Computed values

- V3O5F (Pc): PBE+U average volume per atom 11 A^3/atom
- rhombohedral GeTe, under 3 GPa pressure: PBEsol average volume per atom 25 A^3/atom; vs lab value: GeTe (Fm-3m) at ambient pressure: volume = 27.16 Å³/atom (diffraction)
- In3AlN4 (Pm), (001) in-plane biaxial strain of -1.5%: GFN1-xTB (tight binding) average volume per atom 16 A^3/atom
- FeCo3B2 (Fmm2): SevenNet-l3i5 (machine-learned potential) average volume per atom 9 A^3/atom
- Sn2SiGeO8 (Immm), (001) in-plane biaxial strain of +3%: PBE average volume per atom 11 A^3/atom
- KNaCl2 (P-3m1): LDA average volume per atom 24 A^3/atom
- CuAu-ordered InGaSb2, (110) in-plane biaxial strain of -1.5%: PBE average volume per atom 33 A^3/atom
- NbAg (Pmma): r²SCAN average volume per atom 17 A^3/atom
- ScCu2InO4 (P-3m1), (0001) in-plane biaxial strain of +2%: MACE-MPA-0 (machine-learned potential) average volume per atom 14 A^3/atom
- delta′-Ti2N (I41/amd), (001) in-plane biaxial strain of +1.5%: r²SCAN average volume per atom 13 A^3/atom; vs lab value: unstrained Ti2N (I41/amd): volume = 12.58 Å³/atom (diffraction)
- K2MnPI (Ima2): PBE (remark: not the ground state) average volume per atom 34 A^3/atom
- LaScAl2O6 (P4/mmm): MACE-MPA-0+D3(BJ) (machine-learned potential) average volume per atom 10 A^3/atom